Simulation summary

HSE06@PBE gives the MgGeN₂ (112̄0) surface in P3m1, No. 156 (8.1-Å-thick slab) a computed bandgap energy of 1.86 eV. When MgGeN2 (Pna21) is measured, the band gap is 4.28 eV (film, optical transmittance).
PBE0 predicts that titanium nickel platinum silicide (Ti₂NiPtSi₂) in P4̄m2, No. 115 has a computed bandgap energy of 1.47 eV.
PBE gives CdZn intermetallic in P6̄m2, No. 187 a computed bandgap energy of 0.00 eV.
HSE06@PBE predicts that a 2D sheet of lithium gallium chloride (LiGaCl₄) in C2/m, No. 12 (1 layer thick) has a computed bandgap energy of 4.57 eV.
HSE06 gives a (1 1 0)-oriented surface of indium aluminum nitride (InAlN₂) in I4̄2d, No. 122 (6.6-Å-thick slab) a computed bandgap energy of 2.08 eV. Measurements on Al0.5In0.5N (alloy, wurtzite, P63mc) find an optical gap of 2.56 eV (film, sputtered on sapphire, degenerate n-type 10^20-10^21 cm-3, Burstein-Moss shifted).
r2SCAN gives a (112̄0)-oriented surface of gallium indium oxide (GaInO₃) in R3c, No. 161 (5.3-Å-thick slab) a computed bandgap energy of 1.82 eV. Measurements on bulk GaInO3 (β-Ga2O3 type, C2/m) find a band gap of 3.3 eV (approximate).
PBEsol predicts that AlGa3N4 in Cm has a computed bandgap energy of 2.39 eV. In experiments on Al0.25Ga0.75N (alloy), the optical gap is 4.2 eV (film, nanostructure, 10 K, approximate absorption edge, waveguide layer in GaN quantum dot heterostructure, photoluminescence excitation).
rev-vdW-DF2 gives a sheet of WMoS4 in Pmma (2 layers) a computed bandgap energy of 1.21 eV. In experiments on WMoS4 (alloy, P63/mmc), the optical gap is 1.87 eV (1 layer, reflectance contrast at room temperature).
PBEsol gives a (1 0 0)-oriented surface of barium calcium zirconium oxide (BaCaZr₂O₆) in Imm2, No. 44 (11.7-Å-thick slab) a computed bandgap energy of 3.82 eV.
PBEsol predicts that the (11-20) surface of Cd5S3SeTe in R3m (4.2 Å film) has a computed bandgap energy of 2.00 eV.
PBEsol predicts that RuRh in R-3m has a computed bandgap energy of 0.00 eV.
r2SCAN gives lithium vanadium oxide (LiVO₂) in R3̄m, No. 166 a computed bandgap energy of 0.00 eV.
LAK gives HfThSi₂O₈ in I4̄m2, No. 119 a computed bandgap energy of 5.25 eV.
HSE06 predicts that akimotoite (MgSiO₃) has a computed bandgap energy of 7.70 eV. Measurements on MgSiO3 (enstatite, Pbca) find a band gap of 8.8 eV (300 K, normal-incidence specular reflectance).
r2SCAN gives the (010) surface of Ga2AsP in Cm (11.7 Å film) a computed bandgap energy of 1.54 eV. When bulk GaP0.5As0.5 (alloy, F-43m) is measured, the band gap is 2.05 eV.
PBE gives a sheet of BiSbSe3 in R3m (3 layers) a computed bandgap energy of 0.26 eV.